Simulation summary

At the DFT (r2SCAN) level, TiTaO4 (space group I-4m2) shows an a-axis lattice constant of 3.911 angstrom, a lattice constant c of 9.851 angstrom, a crystal density of 6.455 g/cm³, a mean distance to the closest neighbouring atom of 1.992 angstrom, a shortest bond length from Ta to its first coordination sphere of 1.985 angstrom and a longest Ta–neighbour distance in the first coordination sphere of 1.993 angstrom.

At the DFT (PBEsol) level, TiVO₄ (space group I4₁md) shows an a-axis lattice constant of 6.443 angstrom, a lattice constant c of 5.803 angstrom, a crystal density of 4.489 g/cm³ and a mean distance to the closest neighbouring atom of 1.855 angstrom.

At the DFT (PBEsol) level, Ca₂Sn₄BiSb₃ (space group Pm) (external pressure of 4 GPa) shows an a-axis lattice constant of 4.444 angstrom, a b lattice parameter of 4.502 angstrom, a lattice constant c of 12.85 angstrom, a crystal density of 7.406 g/cm³, a mean distance to the closest neighbouring atom of 3.163 angstrom and a shortest bond length from Bi to its first coordination sphere of 3.159 angstrom.

At the DFT (r2SCAN) level, La₇YO₁₂ (space group Pm) shows an a-axis lattice constant of 6.256 angstrom, a b lattice parameter of 3.562 angstrom, a lattice constant c of 13.87 angstrom, a crystal density of 6.733 g/cm³, a mean distance to the closest neighbouring atom of 2.393 angstrom and a conventional unit cell angle β of 90.53 deg.

According to DFT (r2SCAN), CsNaCd₂Sb₂ (space group P-3m1) (uniaxially strained by +1.5% along [1-100]) has an a-axis lattice constant of 4.929 angstrom, a lattice constant c of 9.498 angstrom, a crystal density of 5.236 g/cm³, a mean distance to the closest neighbouring atom of 3.109 angstrom, a shortest bond length from Cd to its first coordination sphere of 2.885 angstrom and a longest Cd–neighbour distance in the first coordination sphere of 3.374 angstrom.

According to hybrid DFT (HSE06), A-type Y₂O₃ (space group P-3m1) has an a-axis lattice constant of 3.644 angstrom, a lattice constant c of 5.840 angstrom, a crystal density of 5.583 g/cm³, a mean distance to the closest neighbouring atom of 2.263 angstrom, a shortest bond length from Y to its first coordination sphere of 2.189 angstrom and a longest Y–neighbour distance in the first coordination sphere of 2.560 angstrom. Measurements on Y2O3 (cubic, Ia-3) find a density of 5.03 g/cm³ (X-ray density).

At the DFT (PBEsol) level, In₃NSb₂ (space group Cm) (remark: doubtful: the cells may differ in a second way, such as a distortion that only some of them made, so their differences needn't come from the stated change) shows an a-axis lattice constant of 6.177 angstrom and a conventional unit cell angle β of 96.29 deg.

At the DFT (PBEsol) level, Fe4NiGa2 (space group R-3m) (+0.75% biaxial strain in the (0001) plane) shows an a-axis lattice constant of 4.036 angstrom, a lattice constant c of 17.47 angstrom, a crystal density of 8.521 g/cm³, a mean distance to the closest neighbouring atom of 2.429 angstrom, a shortest bond length from Fe to its first coordination sphere of 2.357 angstrom and a longest Fe–neighbour distance in the first coordination sphere of 2.904 angstrom.

At the DFT (PBEsol) level, Ba₂InBi₅ (space group I4mm) (uniaxially strained by -1.2% along [110]) shows an a-axis lattice constant of 7.056 angstrom, a lattice constant c of 10.36 angstrom, a crystal density of 9.237 g/cm³, a mean distance to the closest neighbouring atom of 3.389 angstrom, a shortest bond length from Ba to its first coordination sphere of 3.529 angstrom and a longest Ba–neighbour distance in the first coordination sphere of 3.622 angstrom.

At the DFT (r2SCAN) level, Cu₂InSeS₂ (space group Cc) shows an a-axis lattice constant of 6.778 angstrom, a b lattice parameter of 11.66 angstrom, a lattice constant c of 6.743 angstrom, a crystal density of 5.116 g/cm³, a mean distance to the closest neighbouring atom of 2.324 angstrom and a conventional unit cell angle β of 110.3 deg.

At the DFT (PBEsol) level, Fe3PtNi4 (space group C2/m) (-1.5% biaxial strain in the (010) plane) shows an a-axis lattice constant of 7.888 angstrom, a b lattice parameter of 3.624 angstrom, a lattice constant c of 7.050 angstrom, a crystal density of 11.01 g/cm³, a mean distance to the closest neighbouring atom of 2.434 angstrom and a shortest bond length from Fe to its first coordination sphere of 2.417 angstrom.

According to DFT (r2SCAN), Zn₃N₂ (space group Fmmm) (uniaxially strained by -2.4% along [001]) has an a-axis lattice constant of 4.393 angstrom, a b lattice parameter of 4.404 angstrom, a lattice constant c of 11.92 angstrom, a crystal density of 6.454 g/cm³, a mean distance to the closest neighbouring atom of 1.923 angstrom and a shortest bond length from Zn to its first coordination sphere of 1.816 angstrom. In the lab, unstrained Zn3N2 (cubic D5_3 type, Ia-3) shows a density of 6.22 g/cm³.

According to DFT (r2SCAN), TiPdGe (space group Pnma) (at 5 GPa) has an a-axis lattice constant of 6.325 angstrom, a b lattice parameter of 3.811 angstrom, a lattice constant c of 7.497 angstrom, a crystal density of 8.340 g/cm³, a mean distance to the closest neighbouring atom of 2.500 angstrom and a shortest bond length from Ge to its first coordination sphere of 2.437 angstrom. When TiPdGe (Pnma) is measured, a = 6.371, b = 3.857, c = 7.537 Å (X-ray diffraction, on the paper's own axes).

At the HSE06+D3 level, C₆Al₂Cl₁₀N₂S₄ (space group P-1) (external pressure of 4.5 GPa) shows an a-axis lattice constant of 6.444 angstrom, a b lattice parameter of 6.846 angstrom, a lattice constant c of 11.15 angstrom, a crystal density of 2.420 g/cm³, a mean distance to the closest neighbouring atom of 1.746 angstrom and a shortest bond length from Cl to its first coordination sphere of 1.673 angstrom. Experiment gives C6Al2Cl10N2S4 (P-1) a = 7.202, b = 7.229, c = 11.284 Å (293 K, X-ray diffraction, on the paper's own axes).

According to DFT (r2SCAN), ScNiGa (space group P-62m) (uniaxially strained by -3% along [1-100]) has an a-axis lattice constant of 6.660 angstrom, a lattice constant c of 3.511 angstrom, a crystal density of 6.278 g/cm³, a mean distance to the closest neighbouring atom of 2.544 angstrom, a shortest bond length from Ga to its first coordination sphere of 2.448 angstrom and a longest Ga–neighbour distance in the first coordination sphere of 3.020 angstrom.

According to DFT (r2SCAN), Hf2Nb2WC5 (space group R3m) has an a-axis lattice constant of 3.192 angstrom, a lattice constant c of 78.12 angstrom, a crystal density of 11.37 g/cm³, a mean distance to the closest neighbouring atom of 2.243 angstrom, a shortest bond length from Nb to its first coordination sphere of 2.227 angstrom and a longest Nb–neighbour distance in the first coordination sphere of 2.271 angstrom.

At the DFT (r2SCAN) level, Mg₃LiAg₂ (space group P4/mmm) shows an a-axis lattice constant of 3.366 angstrom, a lattice constant c of 9.731 angstrom, a crystal density of 4.451 g/cm³ and a mean distance to the closest neighbouring atom of 2.865 angstrom.

According to DFT (r2SCAN), Cu4ZnHgGe2S2Se6 (space group Cm) (+3% biaxial strain in the (001) plane) has an a-axis lattice constant of 11.34 angstrom, a b lattice parameter of 8.182 angstrom, a lattice constant c of 7.736 angstrom, a crystal density of 5.566 g/cm³, a mean distance to the closest neighbouring atom of 2.372 angstrom and a shortest bond length from Zn to its first coordination sphere of 2.404 angstrom.

According to DFT (r2SCAN), TiAlN2 (space group P3m1) has an a-axis lattice constant of 3.163 angstrom, a lattice constant c of 5.247 angstrom, a crystal density of 3.758 g/cm³ and a mean distance to the closest neighbouring atom of 1.922 angstrom.

At the r²SCAN+D3(BJ) level, C₂H₄Sb₄ (space group P2₁/c) (+1% (010) biaxial strain) shows an a-axis lattice constant of 3.658 angstrom, a b lattice parameter of 16.41 angstrom, a lattice constant c of 12.45 angstrom, a crystal density of 4.722 g/cm³, a mean distance to the closest neighbouring atom of 1.909 angstrom and a shortest bond length from C to its first coordination sphere of 2.140 angstrom.

According to DFT (r2SCAN), VW₄Ge₃ (space group I4/mcm) (-0.75% (001) biaxial strain) has an a-axis lattice constant of 9.752 angstrom, a lattice constant c of 4.920 angstrom, a crystal density of 14.26 g/cm³, a mean distance to the closest neighbouring atom of 2.540 angstrom, a shortest bond length from V to its first coordination sphere of 2.460 angstrom and a longest V–neighbour distance in the first coordination sphere of 2.561 angstrom.

According to r²SCAN+rVV10, PbMgSe₂ (space group Pmmn) has an a-axis lattice constant of 4.331 angstrom, a b lattice parameter of 4.496 angstrom, a lattice constant c of 11.84 angstrom, a crystal density of 5.610 g/cm³ and a mean distance to the closest neighbouring atom of 2.679 angstrom.

At the DFT (r2SCAN) level, La2Hf2O5Se2 (space group I4/mmm) (+0.75% biaxial strain in the (001) plane) shows an a-axis lattice constant of 4.081 angstrom, a lattice constant c of 24.54 angstrom, a crystal density of 7.092 g/cm³, a mean distance to the closest neighbouring atom of 2.314 angstrom, a shortest bond length from Hf to its first coordination sphere of 1.924 angstrom and a longest Hf–neighbour distance in the first coordination sphere of 2.096 angstrom.

According to DFT (PBEsol), Eu2Co3RuSi4 (space group C222) has an a-axis lattice constant of 5.572 angstrom, a b lattice parameter of 9.870 angstrom, a lattice constant c of 5.574 angstrom, a crystal density of 7.520 g/cm³, a mean distance to the closest neighbouring atom of 2.421 angstrom and a shortest bond length from Ru to its first coordination sphere of 2.325 angstrom.

At the DFT (r2SCAN) level, Ru₇Al₃ (space group C2/m) (external pressure of 2 GPa) shows an a-axis lattice constant of 12.50 angstrom, a b lattice parameter of 4.307 angstrom, a lattice constant c of 5.183 angstrom, a crystal density of 9.688 g/cm³, a mean distance to the closest neighbouring atom of 2.546 angstrom and a shortest bond length from Ru to its first coordination sphere of 2.523 angstrom.

At the DFT (r2SCAN) level, BaAu (space group Pnma) shows an a-axis lattice constant of 8.354 angstrom, a b lattice parameter of 4.995 angstrom, a lattice constant c of 6.409 angstrom, a crystal density of 8.303 g/cm³, a mean distance to the closest neighbouring atom of 3.265 angstrom and a d_min(Au–any atom) of 3.130 angstrom. When it is measured, a = 8.331, b = 4.931, c = 6.393 Å (diffraction, on the paper's own axes).

According to DFT (r2SCAN), Cd₈S₆TeSe (space group Pm) has an a-axis lattice constant of 7.336 angstrom, a b lattice parameter of 4.242 angstrom, a lattice constant c of 14.09 angstrom, a crystal density of 4.994 g/cm³, a mean distance to the closest neighbouring atom of 2.568 angstrom and a conventional unit cell angle β of 100.1 deg.

At the DFT (r2SCAN) level, YPd₅Al₂ (space group I4/mmm) (external pressure of 20 GPa) shows an a-axis lattice constant of 3.977 angstrom, a lattice constant c of 14.35 angstrom, a crystal density of 9.880 g/cm³, a mean distance to the closest neighbouring atom of 2.571 angstrom, a shortest bond length from Al to its first coordination sphere of 2.491 angstrom and a longest Al–neighbour distance in the first coordination sphere of 2.813 angstrom. As measured, YPd5Al2 (tetragonal ZrNi2Al5-type, I4/mmm) at ambient pressure has a = 4.121, c = 14.822 Å (powder, X-ray diffraction).

According to DFT (r2SCAN), Bi₂Se₃ (space group P2₁/m) has an a-axis lattice constant of 7.387 angstrom, a b lattice parameter of 4.163 angstrom, a lattice constant c of 10.38 angstrom, a crystal density of 6.813 g/cm³, a mean distance to the closest neighbouring atom of 2.851 angstrom and a conventional unit cell angle β of 90.35 deg. When Bi2Se3 (R-3m) is measured, the density is 7.51 g/cm³ (298 K).

According to hybrid DFT (HSE06), Cs₂TaOBr₅ (space group I4mm) (external pressure of 4.5 GPa) has an a-axis lattice constant of 7.041 angstrom, a lattice constant c of 10.35 angstrom, a crystal density of 5.583 g/cm³, a mean distance to the closest neighbouring atom of 2.602 angstrom, a shortest bond length from Ta to its first coordination sphere of 1.738 angstrom and a longest Ta–neighbour distance in the first coordination sphere of 1.738 angstrom.

At the DFT (r2SCAN) level, V₄InAlC₂ (space group P-6m2) (external pressure of 3 GPa) shows an a-axis lattice constant of 2.934 angstrom, a lattice constant c of 13.26 angstrom, a crystal density of 6.209 g/cm³, a mean distance to the closest neighbouring atom of 2.208 angstrom, a shortest bond length from C to its first coordination sphere of 2.008 angstrom and a longest C–neighbour distance in the first coordination sphere of 2.021 angstrom.

According to DFT (r2SCAN), Ca₃LaSe₄ (space group Cmmm) (uniaxially strained by -2.25% along [010]) has an a-axis lattice constant of 8.506 angstrom, a b lattice parameter of 11.71 angstrom, a lattice constant c of 4.226 angstrom, a crystal density of 4.539 g/cm³, a mean distance to the closest neighbouring atom of 2.916 angstrom and a shortest bond length from La to its first coordination sphere of 2.968 angstrom.